Calculated properties

Q: What does r2SCAN+D4 give for tetragonal PoAlGaTe4 (I-4)?
A: The atomic volume is 33 Å3/atom.

Q: What does r2SCAN+D3(BJ) give for rhombohedral Pt2Cu3 (R-3m)?
A: The atomic volume is 13 Å3/atom.

Q: What does hybrid DFT (HSE06) give for rhombohedral Cd4Mg3Se2Te5 (R3m)?
A: The atomic volume is 33 Å3/atom.

Task: estimate the hybrid DFT (HSE06) result for Sr2Au3Sn (R-3m).
Answer: atomic volume 24 Å3/atom

Q: What does HISS give for hexagonal Sr2Si3Al (P-6m2)?
A: The atomic volume is 24 Å3/atom.

Task: estimate the DFT (LDA) result for trigonal NaSrInF6 (P312).
Answer: atomic volume 15 Å3/atom

Task: estimate the SevenNet-0 (machine-learned potential) result for monoclinic BaCaNi (P21/m) (ε_[100] = -2%, uniaxial) (remark: doubtful: it relaxed to a cell whose proportions differ from the given one's by over 8%).
Answer: atomic volume 34 Å3/atom

Q: What does DFT (r2SCAN) give for SnSi7 (I-42m) (at 4 GPa)?
A: The atomic volume is 21 Å3/atom.

Q: What does revTPSS give for orthorhombic MoPtNi2 (Pmm2)?
A: The atomic volume is 13 Å3/atom.

Task: estimate the PET-OMAD-S+D3(BJ) (machine-learned potential) result for orthorhombic tridymite (SiO2) (C2221) (ε_[100] = +0.8%, uniaxial).
Answer: atomic volume 15 Å3/atom
As measured, unstrained SiO2 (C2221) has a volume of 15.08 Å³/atom (diffraction).

Q: What does PET-MAD-S 1.6+D3(BJ) (machine-learned potential) give for stannite Cu2HgSiTe4 (I-42m) (+1% equibiaxial strain in (110))?
A: The atomic volume is 28 Å3/atom.

Task: estimate the PET-OMat-S (machine-learned potential) result for Y2In (P63/mmc) (-1.2% uniaxial strain along [1-100]).
Answer: atomic volume 28 Å3/atom
Experiment gives unstrained Y2In (P63/mmc) a volume of 28.26 Å³/atom (diffraction).

Task: estimate the rigid-ion Morse (force field) result for θ-Al2O3 (C2/m) (ε_[100] = +2.4%, uniaxial).
Answer: atomic volume 9 Å3/atom
When unstrained Al2O3 (C2/m) is measured, the volume is 9.37 Å³/atom (diffraction).

Q: What does SevenNet-l3i5 (machine-learned potential) give for monoclinic V3GaO8 (Cm) (ε_[010] = -2.4%, uniaxial)?
A: The atomic volume is 12 Å3/atom.

Task: estimate the DFT (r2SCAN) result for monoclinic ordered PtGeTe0.5S0.5 (P21) (external pressure of 5 GPa).
Answer: atomic volume 18 Å3/atom

Q: What does DFT-PBEsol give for tetragonal VTaSi (P4/nmm)?
A: The atomic volume is 15 Å3/atom.